NaPaO3 (P4/nmm) was studied in r²SCAN+rVV10, where its volume equals 12.3 A^3/atom.

Within r²SCAN+rVV10, the (121) surface of Zn4GeTe5 (I-4) is found to have a surface formation energy of 0.40 J m-2.

Within DFT-r2SCAN, tetragonal Mn2Co3Sb4 (P42/m, No. 84) is found to have a volume of 19.3 A^3/atom.

triclinic Cs4Ta2Ni3Zn2As7 (P1, No. 1) was studied in r²SCAN+rVV10, where its density ρ equals 6.29 g cm⁻³, its decomposition energy (negative if stable) equals 65 meV per atom, its atomisation energy per atom equals 3.79 eV/atom and its density of states at the Fermi energy equals 0.21 per eV per atom.

hexagonal CsLuSc2Zr2N6 (P63/mmc, No. 194) was studied in DFT-r2SCAN, where its computed electronic band gap equals 0.96 eV.

Within DFT-r2SCAN, PbHfO4 (P2/c) (element: O, face: (1 1 0)) is found to have an energy to create one oxygen vacancy on a crystal facet of -0.20 eV.

Within RPBE, the (01-18) rhombohedral La4NiBi3S surface (R3m, No. 160) is found to have a RPBE adsorption energy of H of -0.24 eV.

Within DFT-PBEsol, monoclinic Y5TaN6 (C2/m, No. 12) is found to have a heat of formation of -1.77 eV/atom.

monoclinic VO2 (C2/m, No. 12) was studied in DFT-r2SCAN, where its bulk modulus equals 103 GPa. As measured, VO2 (monoclinic M1, P21/c) has a bulk modulus of 194 GPa (single crystal, 300 K, single-crystal XRD equation of state).

tetragonal ordered Hg0.5Cd0.5Te (P42/m, No. 84) was studied in r²SCAN+rVV10, where its volume equals 35.1 A^3/atom.

Within DFT-r2SCAN, hexagonal VSe (P63/mmc, No. 194) (no spin) is found to have a volume of 15.6 A^3/atom. In the lab, VSe (P63/mmc) shows a volume of 16.59 Å³/atom (diffraction).

The (010) surface of BeGa2Se4 (Pmn21) was studied in r²SCAN+rVV10, where its ionization potential (IP) equals 6.03 eV.